DFT results

GLLB-SC gives CdZn2O3 (Cmc21) ((001) in-plane biaxial strain of +1%) a calculated Eg^dir of 1.617 eV. MACE-MPA-0 (machine-learned potential) gives rhombohedral TiBaO3 a volume per atom of 13.5 Å³/atom. As measured, TiBaO3 (R3m) has a volume of 12.84 Å³/atom (diffraction). PBE predicts that tau-Co21Hf2B6 has a volume per atom of 10.2 Å³/atom. MACE-MPA-0 (machine-learned potential) predicts that HfWO5 (Pmn21) (remark: without LO-TO splitting) has a top zone-centre optical mode of 859 cm⁻¹. LDA gives Ti2Se3Te (P3m1) ((0001) in-plane biaxial strain of -0.5%) a volume per atom of 22.0 Å³/atom. PBE predicts that Ga3P2As (Imm2) has a calculated Eg of 1.04 eV. PBEsol gives NiRuSi4 (P4/mmm) a B0 of 170 GPa. LDA predicts that GaMoTa2 (Fm-3m) has a volume per atom of 15.9 Å³/atom. TPSS predicts that AlIn5P2As4 (Cm) has a volume per atom of 27.1 Å³/atom. PBEsol gives Au3Y3Sb4 (I-43d) ((001) biaxial strain, ε∥ = +2.4%, ε⊥ = 0) a calculated Eg^dir of 0.698 eV. PBE gives Ti3Ca2BaO9 (Cmmm) a volume per atom of 12.2 Å³/atom. r2SCAN gives hexagonal FeGe a total magnetic moment per atom of 1.00 μ_B/atom. In the lab, FeGe (B20, P213) shows a saturation moment per atom of 0.5 μB (bulk, field-saturated helimagnet).